Computed values

Crystal, Symmetry, System, Theory, Remark, Result, experimental value
Cu₃PtSr₂Ge₄, No. 21, "germanium-site bismuth (site 3 of 3), on 1 of 12 sublattice sites", SOGGA, -, electronic DOS in a window of about ±0.4 eV centered on the Fermi energy 0.430 states/eV per atom, -
AuMn₂C, No. 166, "gold-site lithium, with 14.3% lithium", HSE06, -, electronic DOS in a window of about ±0.4 eV centered on the Fermi energy 0.282 states/eV per atom; spin polarization ratio near the Fermi energy 3.06 %; M_tot per cell 47.72 μ_B; largest on-site spin moment 3.626 μ_B, -
SnFe₃, No. 194, "tin-site silicon, on 1 of 6 sublattice sites", r²SCAN, -, electronic DOS in a window of about ±0.4 eV centered on the Fermi energy 0.525 states/eV per atom; spin polarization ratio near the Fermi energy -26.80 %; M_tot per cell 44.81 μ_B; largest on-site spin moment 2.587 μ_B, -
BaSrMg4, F-43m, "neutral Mg vacancy, 24-atom cell", r²SCAN, -, electronic DOS in a window of about ±0.4 eV centered on the Fermi energy 0.786 states/eV per atom, -
Zn₃GeSb₄, No. 121, "neutral zinc vacancy (site 1 of 2), 32-atom simulation cell", HSE06, -, electronic DOS in a window of about ±0.4 eV centered on the Fermi energy 0.396 states/eV per atom, -
ScTe (scandium monotelluride), No. 194, "scandium-site tantalum, on 1 of 16 sublattice sites", HISS, -, electronic DOS in a window of about ±0.4 eV centered on the Fermi energy 0.438 states/eV per atom, -
Al₅W, No. 182, "tungsten-site lanthanum, on 1 of 8 sublattice sites", r²SCAN, -, electronic DOS in a window of about ±0.4 eV centered on the Fermi energy 0.285 states/eV per atom, -
AuRhMg₂, No. 225, "neutral rhodium antisite on the gold site, 32-atom simulation cell", r²SCAN, -, electronic DOS in a window of about ±0.4 eV centered on the Fermi energy 0.318 states/eV per atom, -
Hf2Ti2CN3, P4/mmm, "Si substituting for C, 1 in 4", r²SCAN, -, electronic DOS in a window of about ±0.4 eV centered on the Fermi energy 0.372 states/eV per atom, -
TiTa₂C₂Si, No. 107, -, r²SCAN, -, electronic DOS in a window of about ±0.4 eV centered on the Fermi energy 0.284 states/eV per atom, -
Zr₂HfO, No. 5, -, BLYP, -, electronic DOS in a window of about ±0.4 eV centered on the Fermi energy 0.681 states/eV per atom, -
Rh₅Ba₂Ge₄, No. 69, "neutral nitrogen interstitial, 33-atom simulation cell", r²SCAN, -, electronic DOS in a window of about ±0.4 eV centered on the Fermi energy 0.370 states/eV per atom, -
Pd₆TaTe, No. 123, "neutral palladium antisite on the tellurium site, 32-atom simulation cell", r²SCAN+SOC, -, electronic DOS in a window of about ±0.4 eV centered on the Fermi energy 0.461 states/eV per atom, -
PtRhMo₂, No. 25, "neutral platinum antisite on the rhodium site, 32-atom simulation cell", HSE06, -, electronic DOS in a window of about ±0.4 eV centered on the Fermi energy 0.447 states/eV per atom, -
AlSc₂YC, No. 123, "neutral yttrium antisite on the aluminum site, 30-atom simulation cell", r²SCAN+SOC, -, electronic DOS in a window of about ±0.4 eV centered on the Fermi energy 0.534 states/eV per atom, -
La2NiN2, I4/mmm, "neutral Ni-on-N antisite, 25-atom cell", HSEsol, -, electronic DOS in a window of about ±0.4 eV centered on the Fermi energy 0.129 states/eV per atom, -
PdTiTe₄, No. 164, "palladium-site cobalt, on 1 of 4 sublattice sites", HSEsol, -, electronic DOS in a window of about ±0.4 eV centered on the Fermi energy 0.326 states/eV per atom, -
Ga₄Mn₄PdCo₇, No. 227, widely separated impurity pair, r²SCAN, -, electronic DOS in a window of about ±0.4 eV centered on the Fermi energy 0.641 states/eV per atom; spin polarization ratio near the Fermi energy 6.77 %; M_tot per cell 36.83 μ_B; largest on-site spin moment 3.308 μ_B, -
Mg3Y2CuAu, Amm2, -, rMS-RPBEl, -, electronic DOS in a window of about ±0.4 eV centered on the Fermi energy 0.645 states/eV per atom; ΔH_mix relative to Mg₃Y₂Cu₂ (Cmmm) and Mg₃Y₂Au₂ (Cmmm) -6.238 meV per atom, -
Fe₄ZrHf₂Ge₄, No. 12, "neutral hafnium antisite on the germanium site (6-fold site), 33-atom simulation cell", r²SCAN+rVV10, "doubtful: the cells may differ in a second way, such as a distortion that only some of them made, so their differences needn't come from the stated change", electronic DOS in a window of about ±0.4 eV centered on the Fermi energy 0.550 states/eV per atom; spin polarization ratio near the Fermi energy -32.69 %, -
LaIr2SnSb, Cmme, "Ga substituting for Sn, 1 in 6", optB88-vdW, -, electronic DOS in a window of about ±0.4 eV centered on the Fermi energy 0.624 states/eV per atom, -
Ni₂PdSi₂, No. 127, -, HSE06, -, electronic DOS in a window of about ±0.4 eV centered on the Fermi energy 0.111 states/eV per atom; G_H 79.01 GPa; isotropic Young's modulus in the Voigt–Reuss–Hill (VRH) scheme 209.7 GPa; elastic constant C11 340.3 GPa; elastic constant C12 146.6 GPa; elastic constant C13 155.7 GPa, -
Hf3FeRh2, P4/mmm, "Au substituting for Rh, 1 in 8", PBEsol, -, electronic DOS in a window of about ±0.4 eV centered on the Fermi energy 0.764 states/eV per atom; spin polarization ratio near the Fermi energy 11.78 %; M_tot per cell 2.451 μ_B; largest on-site spin moment 0.950 μ_B, -
Nb₄Ba₃O₁₂, No. 229, "neutral hydrogen interstitial, 38-atom simulation cell", r²SCAN+SOC, "doubtful: the k-mesh, or the interpolation on it, may be too coarse", electronic DOS in a window of about ±0.4 eV centered on the Fermi energy 0.206 states/eV per atom, -
ScY₄P₅, No. 87, -, MGGAC, -, electronic DOS in a window of about ±0.4 eV centered on the Fermi energy 0.056 states/eV per atom, -
ZnTiSc₂N, No. 123, "neutral nitrogen vacancy, 30-atom simulation cell", HISS, -, electronic DOS in a window of about ±0.4 eV centered on the Fermi energy 0.406 states/eV per atom, -
Au₃Ni, No. 139, "gold-site palladium (site 3 of 3), with 16.7% palladium", PBEsol, -, electronic DOS in a window of about ±0.4 eV centered on the Fermi energy 1.272 states/eV per atom, -
Co₄N (tetracobalt nitride), No. 221, -, PBEsol, -, electronic DOS in a window of about ±0.4 eV centered on the Fermi energy 1.204 states/eV per atom; spin polarization ratio near the Fermi energy -70.62 %; largest on-site spin moment 1.929 μ_B, "Co4N (Pm-3m): ordered moment = 1.48 μB (film, for Co, 300 K, XMCD)"
L21 AlFeCo₂, -, -, r²SCAN+rVV10, -, electronic DOS in a window of about ±0.4 eV centered on the Fermi energy 0.365 states/eV per atom; spin polarization ratio near the Fermi energy 0.05 %; largest on-site spin moment 2.940 μ_B, "CoFe0.5Al0.5 (Pm-3m): ordered moment = 2.68 μB (film, 10 nm, for Fe, 300 K, XMCD sum rules)"
PtHfSe₂Te₂, No. 164, "neutral selenium antisite on the hafnium site, 24-atom simulation cell", r²SCAN, doubtful, electronic DOS in a window of about ±0.4 eV centered on the Fermi energy 0.201 states/eV per atom, -
Zn₆Ag₅La₃, No. 12, -, SG4, -, electronic DOS in a window of about ±0.4 eV centered on the Fermi energy 0.596 states/eV per atom, -
AlCuY, No. 189, -, PBEsol, -, electronic DOS in a window of about ±0.4 eV centered on the Fermi energy 0.544 states/eV per atom, -